First-principles data

HSE06+D3 gives CBr₃F₃Ge (No. 12) a cell parameter a of 12.59 angstrom, a cell length b of 9.746 angstrom, a c lattice constant of 6.845 angstrom, a ρ of 3.018 g/cm^3, an avg. NN distance rNN of 1.774 angstrom and an angle between the a and c axes of the conventional cell of 91.42 °.

DFT (r2SCAN) predicts that YBiO₄ (No. 141) ((001) in-plane biaxial strain of -0.8%) has a cell parameter a of 7.254 angstrom, a c lattice constant of 7.033 angstrom, a ρ of 6.496 g/cm^3, an avg. NN distance rNN of 2.042 angstrom, a minimum first-shell coordination distance d_min of O of 1.995 angstrom and a longest O–neighbour distance in the first coordination sphere of 1.995 angstrom.

DFT (r2SCAN) predicts that BaLu₂O₄ (No. 227) has a cell parameter a of 9.806 angstrom, a ρ of 7.766 g/cm^3 and an avg. NN distance rNN of 2.294 angstrom.

DFT (r2SCAN) gives Lu2Sc6SbAs7 (Imm2) (-2% uniaxial strain along [010]) a cell parameter a of 7.934 angstrom, a cell length b of 10.93 angstrom, a c lattice constant of 7.932 angstrom, a ρ of 6.109 g/cm^3, an avg. NN distance rNN of 2.717 angstrom and a minimum first-shell coordination distance d_min of Sb of 2.800 angstrom.

DFT (r2SCAN) gives Sc₂In₃Ga₂N₇ (No. 107) a cell parameter a of 3.201 angstrom, a c lattice constant of 31.49 angstrom, a ρ of 6.915 g/cm^3, an avg. NN distance rNN of 2.188 angstrom, a minimum first-shell coordination distance d_min of Sc of 2.114 angstrom and a longest Sc–neighbour distance in the first coordination sphere of 2.349 angstrom.

DFT (r2SCAN) predicts that PtZn7 (Fm-3m) has a cell parameter a of 7.660 angstrom, a ρ of 9.648 g/cm^3 and an avg. NN distance rNN of 2.708 angstrom.

DFT (r2SCAN) predicts that SiGe₅O₁₂ (No. 8) has a cell parameter a of 12.23 angstrom, a cell length b of 9.414 angstrom, a c lattice constant of 4.873 angstrom, a ρ of 3.758 g/cm^3, an avg. NN distance rNN of 1.700 angstrom and an angle between the a and c axes of the conventional cell of 113.2 °.

DFT (r2SCAN) gives Ni₇CuIn₄ (No. 187) a cell parameter a of 4.277 angstrom, a c lattice constant of 10.44 angstrom, a ρ of 9.370 g/cm^3 and an avg. NN distance rNN of 2.514 angstrom.

DFT (r2SCAN) predicts that Ta₈Co₃NiAl₁₂ (No. 166) (pressurized to 2.5 GPa) has a cell parameter a of 10.09 angstrom, a c lattice constant of 11.73 angstrom, a ρ of 9.669 g/cm^3, an avg. NN distance rNN of 2.577 angstrom, a minimum first-shell coordination distance d_min of Al of 2.429 angstrom and a longest Al–neighbour distance in the first coordination sphere of 2.912 angstrom.

DFT (r2SCAN) predicts that PtSbS (No. 198) has a cell parameter a of 6.243 angstrom, a ρ of 9.526 g/cm^3, an avg. NN distance rNN of 2.544 angstrom, a minimum first-shell coordination distance d_min of Sb of 2.528 angstrom and a longest Sb–neighbour distance in the first coordination sphere of 2.638 angstrom. In experiments on PtSbS (P213), a = 6.174 Å (ullmannite-type cubic, 300 K, powder X-ray diffraction).

DFT (r2SCAN) predicts that MoB (I41/amd) (+2% uniaxial strain along [001]) has a cell parameter a of 3.101 angstrom, a c lattice constant of 17.31 angstrom, a ρ of 8.524 g/cm^3, an avg. NN distance rNN of 2.086 angstrom, a minimum first-shell coordination distance d_min of B of 1.863 angstrom and a longest B–neighbour distance in the first coordination sphere of 1.863 angstrom. Measurements on unstrained MoB (MoB type, tetragonal, I41/amd) find a = 3.105 Å. Measurements on unstrained MoB (α, I41/amd) find a density of 8.65 g/cm³.

DFT (r2SCAN) predicts that TiCoRhSi (No. 65) ((001) in-plane biaxial strain of +2%) has a cell parameter a of 5.600 angstrom, a cell length b of 6.831 angstrom, a c lattice constant of 10.84 angstrom, a ρ of 7.618 g/cm^3, an avg. NN distance rNN of 2.580 angstrom and a minimum first-shell coordination distance d_min of Ti of 2.555 angstrom.